| Formula | Space group | Case | Method | Result | measured |
|---|---|---|---|---|---|
| ZrTi3Ge4O12 | I4mm | - | HSE06 | computed Eg 2.68 eV | - |
| antiperovskite Sr3GeO | Pnma | - | r2SCAN | computed EP at the smallest direct gap 2.45 eV | - |
| Ca3MoO6 | P21/c | - | HSE06, of the electrons alone, at long wavelengths | optical birefringence 0.039; refr. index 2.016 | - |
| Li5TaO5 | C2/m | - | HSE06 | computed minimum direct band gap 5.52 eV; computed band gap with SOC 5.36 eV | - |
| LiEuSn | P-6m2 | - | r2SCAN | formation energy per atom -0.65 eV/atom | - |
| BaYCuS3 | Cmcm | - | r²SCANh | total (electronic + ionic) dielectric constant 13.6 | - |
| Li4Co3Ti3Sb2O16 | Cm | - | r²SCAN+rVV10, calibrated | ¹²¹Sb Mössbauer isomer shift 7.12 mm/s | - |
| zinc-blende beryllium telluride | - | temperature: 600, bands: hse06, carriers: electrons, doping: 19 | perturbation theory (r²SCAN) | ε_inf specified in the AMSET settings 6.9 | - |
| Ta3Pt4 | I4/mmm | - | r2SCAN | TDDFT absorption depth at 30.4 nm 7.0 nm; TDDFT absorption depth at 58.4 nm 5.9 nm; reflectance at a wavelength of 30.4 nm from time-dependent density functional theory 2.94 %; reflectance at a wavelength of 58.4 nm from time-dependent density functional theory 19.5 % | - |
| alpha-antimony telluride | - | - | r²SCAN+rVV10 | computed minimum direct band gap 0.29 eV | - |
| YCu2Si2 | P4/nmm | - | r2SCAN | formation energy per atom -0.56 eV/atom | - |
| Zr5N2 | R-3m | - | r2SCAN | average volume per atom 17.4 Å3/atom | - |
| Sr2RhO3 | Immm | - | r2SCAN | crystal density 6.02 g/cm3; decomposition energy ΔEd (compound minus competing phases) 14 meV per atom; crystal binding energy relative to isolated atoms 5.21 eV/atom | - |
| Sm4N2S3 | C2/m | - | Meep, on r²SCAN with the gap of HSE06 | 193 nm extinction ratio as a wire-grid polarizer 34.3 dB; wire-grid transmission for the passed polarisation at 193 nm 25 % | - |
| Ca5Au4 | P21/c | - | r²SCAN+rVV10 | average volume per atom 25.7 Å3/atom | volume = 26.10 Å³/atom (diffraction) |
| InCr(BO3)2 | R-3 | - | r²SCAN+U | computed minimum direct band gap 3.53 eV | - |
| Pt4Au5 | I4/mmm | - | vdW-DF-cx | crystal density 20.11 g/cm3; decomposition energy ΔEd (compound minus competing phases) 44 meV per atom; D(EF) 0.72 per eV per atom | - |
| Ca3Ga2Ge4O14 | P321 | - | HSE06 | computed minimum direct band gap 4.85 eV | - |
| (1 1 0) In2GeS surface | I-42d | - | r²SCAN+rVV10 | surface energy 0.62 J/m2 | - |
| Fe4Ni15Al | P4/mmm | - | r2SCAN | average volume per atom 10.8 Å3/atom | - |
| Cu2CdSiTe2Se2 | Fmm2 | - | strained cells' stresses (r²SCAN+rVV10) | input longitudinal modulus for the AMSET calculation 93 GPa | - |
| ordered Cd0.75Zn0.25Se | P-43m | - | r²SCAN+rVV10 | formation energy per atom -0.74 eV/atom | - |
| Pb2CrO5 | C2/m | compare: mixture | RPBE against the same mixture relaxed again | ΔE_RPBE vs. competing-phase mixture -416 meV per atom | - |
| lithium disilicate | Pbcn | - | HSE06 | magnetic moment 0.00 μB per atom | - |
| Zr4Co2In4Sn | Cmmm | - | r2SCAN | formation energy per atom -0.39 eV/atom | - |
| YBi2O4I | P4/mmm | - | BSE on r²SCAN | linear dichroism in O K-edge XAS 1.00 Mb; BSE core-exciton binding energy of the first O K-edge peak -0.9 eV | - |
| Mg4FeRh5 | P4/mmm | - | r²SCAN, from the optical spectrum | ħω_p (Drude) 5.75 eV | - |
| Li4Ag4Sn | I4/mmm | - | G0W0 from r²SCAN | τe at 2 eV (G₀W₀) 7.2 fs; electron inelastic mean free path λ at 2 eV in the G0W0 approximation 6.5 nm; electron inelastic mean free path λ at 5 eV in the G0W0 approximation 2.05 nm; G0W0 hole lifetime at 2 eV 6.1 fs; G0W0 hole inelastic mean free path at 2 eV 3.9 nm | - |
| YMoN2 | Pnma | - | Boltzmann equation in r²SCAN | ratio of coherence conductivity κc to total lattice thermal conductivity κL at 300 K (BTE with the r2SCAN functional) 0.94 %; mean fractional phonon linewidth ⟨Γ/ω⟩ at T = 300 K from r²SCAN 0.5 % | - |
| (1 1 0) MgCu2-type ZrFe2 surface | - | - | r2SCAN | surface energy 2.48 J/m2 | - |
| Co8N | Fm-3m | - | r2SCAN | computed Eg 0.00 eV | - |
| NaLuCu6O8 | Pm-3 | - | r²SCAN+U | magnetic moment 0.00 μB per atom | - |